Computed values

| Crystal | Symmetry | System | measured | Theory | Remark | Calculated minimum direct band gap [eV] |
|---|---|---|---|---|---|---|
| wurtzite CdSe | P6₃mc, #186 | - | band gap = 1.7 eV (hexagonal) | HSE06@PBE | - | 1.304 |
| 1T-HfSe2 | P-3m1 | at 4 GPa | HfSe2 (1T, P-3m1) at ambient pressure: smallest direct gap = 2.02 eV (reflectivity) | HSE06 | doubtful: the step to a band edge, which was taken from another method's bands, may not hold here | 1.864 |
| In3AlO6 | R3 | -2.4% biaxial strain in the (0001) plane | - | HSE06@PBE | - | 3.610 |
| Al₂GaInO₆ | R3, #146 | - | - | rSCAN | - | 4.057 |
| vacancy-ordered double perovskite Cs2TeCl6 | Fm-3m | - | - | HSE06 | - | 3.657 |
| MgGeN₂ | P3m1, #156 | - | MgGeN2 (Pna21): band gap = 4.28 eV (film, optical transmittance) | HSE06 | - | 1.236 |
| ordered Sc₀.₅Ga₀.₅N | P3m1, #156 | - | - | HSEsol | - | 3.492 |
| cubic K₃Sb | - | pressurized to 1.5 GPa | K3Sb (cubic, Fm-3m): band gap = 1.4 eV (p-type) | mBJ | - | 2.512 |